First-principles data

Q: What does r2SCAN give for Zn2GeSiN4 (space group I-42m) (-1% uniaxial strain along [001])?
A: The calculated lowest direct bandgap is 2.298 eV.

Q: What does PBEsol give for monoclinic Bi1 In4 O12 Sb3 (space group #6)?
A: The polycrystalline longitudinal sound velocity is 5.165 km s⁻¹, the transverse wave speed cT in a polycrystalline solid is 2.699 km s⁻¹ and the Debye temperature (elastic) is 378.5 K.

Task: estimate the PET-OMAD-S+D3(BJ) (machine-learned potential) result for hexagonal Ba1 Cd1 O1 Te1 (space group #186).
Answer: bulk elastic modulus 48 GPa

Task: estimate the PBEsol result for orthorhombic Ge4 La2 Mn2 Ni1 Pd1 (space group #21).
Answer: bulk elastic modulus 107 GPa

Q: What does PBEsol give for orthorhombic Nb5 Ru1 (space group #65) (remark: without LO-TO splitting)?
A: The highest Γ-point phonon frequency is 256 1/cm.

Task: estimate the MN12-SX result for rhombohedral cadmium cyanamide (CdCN₂) (space group #166) (-0.5% biaxial strain in the (0001) plane).
Answer: calculated lowest direct bandgap 3.329 eV

Q: What does r2SCAN give for tetragonal B1 C1 In2 Ir2 Ni4 (space group #139) (remark: without LO-TO splitting)?
A: The highest Γ-point phonon frequency is 853 1/cm.

Q: What does WC give for Cu2HgPbS4 (space group I-42m) (+2% biaxial strain in the (001) plane)?
A: The cell volume per atom is 22.3 Å³ per atom.

Q: What does N12 give for orthorhombic platinum (Pt) (space group #63)?
A: The cell volume per atom is 15.3 Å³ per atom.
Experimentally, Pt (Fm-3m) has a volume of 15.09 Å³/atom (diffraction).

Task: estimate the PBEsol+U result for Mo6Sn2O (space group Fm-3m).
Answer: calculated band gap 0.00 eV

Q: What does WC give for monoclinic Pb5 S2 Se1 Te2 (space group #12)?
A: The hole conductivity effective mass (directional harmonic mean) is 0.144 m_0.

Q: What does PBEsol give for tetragonal S3 Te2 Zn5 (space group #119) (remark: doubtful)?
A: The ε(0) is 10.6.